Calculated properties

Compound, Space group, System, Functional, Remark, Theoretical band-gap energy [eV], experimental value
Al2YLuO6, R32, at a pressure of 6 GPa, HSE06@PBE, -, 7.25, -
Cu2Rb2Cl3Br3, Cm, -, DFT (PBEsol), -, 0.00, -
MnBaO3, P6_3cm, "+1% strain along [0001], no Poisson relaxation", DFT (PBEsol), -, 0.22, -
CuGaO2, I4mm, at 8 GPa, r2SCAN+D4, -, 0.00, CuGaO2 (delafossite) at ambient pressure: optical gap 3.6 eV (direct absorption edge)
ordered Sc0.25In0.75N, Pm-3m, "+2.4% strain along [111], no Poisson relaxation", PBE0, "doubtful: the step to a band edge, which was taken from another method's bands, may not hold here", 1.46, -
LaNaSi4, Pmmm, -, DFT-LDA, -, 0.00, -
SnO, Pmn2_1, +2% uniaxial deformation along [001], PBEsol+D3(BJ), -, 1.22, "unstrained SnO (P4/nmm): band gap 0.7 eV (indirect, optical absorption)"
MoYSe3, P3m1, -, hybrid DFT (HSE06), -, 0.00, -
SiO2, P6_322, (11-20) in-plane biaxial strain of +1.5%, HSE06@PBE, -, 7.18, unstrained SiO2 (P3221): optical gap 9.65 eV (low-loss EELS onset)
ReW2NbS8, Pmm2, "+1.6% strain along [001], no Poisson relaxation", GFN1-xTB (tight binding), doubtful: it relaxed to a cell whose proportions differ from the given one's by over 8%, 0.60, -
Pt2SnTe6, -, atomically thin sheet, hybrid DFT (HSE06), -, 0.85, -
MoW3S5Se3, Pm, -, PBE0@PBE, -, 2.07, -
ordered In0.25Ga0.75Sb, I-42m, I-42m ordering, DFT (r2SCAN), -, 0.18, "In0.25Ga0.75Sb (alloy, F-43m): band gap 0.5 eV (polycrystal, 300 K, electrical and optical)"
wurtzite GaSb, P6_3mc, "+1% (0001) biaxial strain, out-of-plane dimension fixed", revPBE+D3(BJ), doubtful: so small a gap may close between the k-points, 0.06, "GaSb (P63mc): band gap 0.84 eV (nanostructure, monochromated valence EELS onset)"
Al4CuRu, P2_1/m, +1.5% uniaxial deformation along [001], DFT (PBEsol), -, 0.00, -
ordered Sn0.5Si0.5O2, P-42_1m, -, DFT-LDA, -, 2.07, -